Computed values

Task: estimate the r2SCAN result for tetragonal AlFeLa2O6 (I4/m) (ε_biax = +1.5% in the (001) plane) (remark: not the ground state; doubtful: two programs disagree under PBEsol).
Answer: largest on-site spin moment 4.025 μB and strain energy 4.982 meV/atom

Q: What does vdW-DF-C09 give for orthorhombic CuSiSO2 (Pmc2_1) (P = 2 GPa) (remark: doubtful: the run may have ended in a false, metastable or unconverged electronic or spin state)?
A: The largest on-site spin moment is 0.000 μB.

Q: What does HSE06 give for orthorhombic Pt4CrV (Pmmm) (+1.5% uniaxial deformation along [010]) (remark: doubtful: the cells may be in different spin or electronic states, so their differences needn't come from the stated change)?
A: The largest on-site spin moment is 3.553 μB, the strain energy is -0.682 meV/atom and the longitudinal stress in uniaxial tension (+) or compression (−) is 0.369 GPa.

Task: estimate the PBEsol result for tetragonal CuGdOSe (P4/nmm) (+2.25% uniaxial deformation along [100]).
Answer: largest on-site spin moment 6.829 μB, strain energy 3.670 meV/atom and longitudinal stress in uniaxial tension (+) or compression (−) 3.246 GPa

Task: estimate the r²SCAN+rVV10 result for MgCrF6 (R-3).
Answer: largest on-site spin moment 1.728 μB

Task: estimate the PBEsol+U result for ilmenite NiTiO3 (R-3) (remark: not the ground state).
Answer: largest on-site spin moment 1.796 μB
Experimentally, it has an ordered moment of 2.2 μB (trigonal, for Ni, 4.2 K).

Q: What does LDA give for Mg2MnI6 (C2/m)?
A: The largest on-site spin moment is 4.705 μB.

Q: What does WC give for tetragonal Au2WTi3 (P4/mmm) (remark: doubtful)?
A: The largest on-site spin moment is 0.634 μB.

Task: estimate the HISS result for monoclinic Sn2MoSe6 (C2/m).
Answer: largest on-site spin moment 1.849 μB

Task: estimate the r²SCAN+rVV10 result for MnZn3Te4 (P-42m) (-1.6% biaxial strain in the (110) plane).
Answer: largest on-site spin moment 4.485 μB

Q: What does PBEsol+SOC give for orthorhombic CoCaOS (Cmc2_1) (+3% [010]/[100] shear strain)?
A: The largest on-site spin moment is 2.052 μB and the magnitude of the largest atomic orbital magnetic moment is 0.127 μB.
In the lab, unstrained CoCaOS (P63mc) shows an ordered moment of 2.72 μB (for Co, 8 K, neutron powder diffraction).

Q: What does MS0 give for Gd2CN2O2 (P-3m1)?
A: The largest on-site spin moment is 6.825 μB.